Simulation summary

## PtNiSi₂ (Pmn2₁, #31), (010)-oriented surface, 10.8 Å slab
WC results
work function Φ: 4.83 eV

## AlGa₂N₃ (P3̄m1, #164), (101̄0)-oriented surface, 10.3 Å slab
DFT-PBEsol results
work function Φ: 5.38 eV

## ZrTiGe2Si2 (C2), (100) surface, 4.4 Å film
rSCAN results
work function Φ: 4.14 eV

## Cu2Sb-type manganese aluminum germanide, (100)-oriented surface, 7.7 Å slab
DFT (LDA) results
work function Φ: 4.58 eV

## SnGeSb4Te8, Pb substituting for Sb (site 3 of 4) in a sheet, 25% Pb
DFT (LDA) results
remark: doubtful
work function Φ: 5.00 eV

## orthorhombic platinum monogermanide, (010)-oriented surface, 5.6 Å slab
DFT-PBE results
work function Φ: 4.67 eV

## niobium, (110)-oriented surface, 9.4 Å slab
DFT-PBEsol results
work function Φ: 4.59 eV
expt.: work function 4.63 eV ((110) face)

## TiTaCoAl₃ (Amm2, #38), (010)-oriented surface, 7.5 Å slab
DFT-PBEsol results
work function Φ: 4.04 eV

## Nb3SnSe8, sheet
DFT-PBEsol results
work function Φ: 5.13 eV

## MoCrO₄ (Cmmm, #65), (100)-oriented surface, 13.0 Å slab
DFT-PBE results
remark: not the ground state
work function Φ: 5.65 eV

## Ti2Cu (I4/mmm), (100) surface, 4.3 Å film
DFT (r2SCAN) results
work function Φ: 3.69 eV

## BaGa₄Sn (P3m1, #156), (112̄0)-oriented surface, 7.1 Å slab
DFT-PBEsol results
remark: doubtful
work function Φ: 3.27 eV

## rutile WO2 (P42/mnm), (100) surface, 7.4 Å film
DFT-PBEsol results
work function Φ: 6.07 eV
expt.: WO2 (P21/c): work function 4.95 eV

## 2H-tantalum disulfide, 2D form, number of layers: 2
rev-vdW-DF2 results
work function Φ: 6.18 eV
expt.: TaS2 (P63/mmc): work function 5.6 eV

## yttrium nickel borocarbide (I4/mmm, #139), (100)-oriented surface, 5.3 Å slab
DFT-PBEsol results
work function Φ: 4.15 eV

## gallium selenide, silicon-for-gallium substitution in a sheet, substituted fraction x = 1/18
DFT (LDA) results
remark: doubtful
work function Φ: 3.80 eV

## Fe₂GaN₃ (Imm2, #44), (010)-oriented surface, 9.4 Å slab
DFT-PBE results
remark: doubtful
work function Φ: 5.59 eV

## orthorhombic TiNiSi, (100)-oriented surface, 12.3 Å slab
DFT (LDA) results
work function Φ: 4.90 eV

## rhombohedral graphite (C) (R-3m), sheet, 2 layers
DFT (LDA) results
remark: doubtful
work function Φ: 4.46 eV
expt.: C (graphene): work function 4.5 eV (monolayer, neutral graphene)

## titanium(III) oxide (R3̄c, #167), (0001)-oriented surface, 11.5 Å slab
DFT (LDA) results
work function Φ: 3.42 eV
expt.: Ti2O3 (R-3c): work function 3.9 eV (single crystal, (10-12) face, UHV cleaved)

## OsPt4 (R-3m), (10-11) surface, 4.8 Å film
DFT (r2SCAN) results
work function Φ: 5.60 eV

## Ni, (001) film, about 9 Å thick, with Pd for the outermost Ni
DFT-PBEsol results
work function Φ: 5.23 eV

## CoFe, (110)-oriented slab, ca. 8 Å thick, outermost iron exchanged for gallium
RPBE results
work function Φ: 4.36 eV

## β-tin Si (I41/amd), (110) surface, 11.9 Å film
DFT (LDA) results
work function Φ: 4.91 eV
expt.: Si (Fd-3m): work function 4.7 eV (single crystal, (110) face, clean reconstructed surface)

## bct tin (I4/mmm, #139), (100)-oriented surface, 7.9 Å slab
DFT-PBEsol results
work function Φ: 4.30 eV
expt.: Sn (I41/amd): work function 4.4 eV ((100) face)

## anti-NiAs-type rhodium monoboride, (101̄0)-oriented surface, 5.8 Å slab
DFT-PBEsol results
work function Φ: 4.49 eV

## ordered Sb₂S₁.₅Te₁.₅, lead-for-antimony substitution (site 2 of 2) in a sheet, substituted fraction x = 1/8
PBE+D3 results
remark: doubtful
work function Φ: 5.44 eV

## RuRhAl2, (110) film, about 10 Å thick
DFT (r2SCAN) results
work function Φ: 4.76 eV

## germanium (P6₃/mmc, #194), (101̄1)-oriented surface, 9.3 Å slab
DFT-PBEsol results
work function Φ: 4.39 eV
expt.: Ge (diamond, Fd-3m): work function 4.8 eV

## MgHg₂, (001)-oriented slab, ~14 Å thick, indexed on the ordered crystal's axes, outermost Hg replaced by Cd
DFT (r2SCAN) results
work function Φ: 3.98 eV

## cuprostibite (dicopper antimonide), (001)-oriented surface, 6.1 Å slab
r2SCAN+SOC results
work function Φ: 4.85 eV

## Fe₂NiO₃, (001)-oriented slab, ca. 13 Å thick, outermost iron exchanged for cobalt
DFT-PBEsol results
work function Φ: 3.88 eV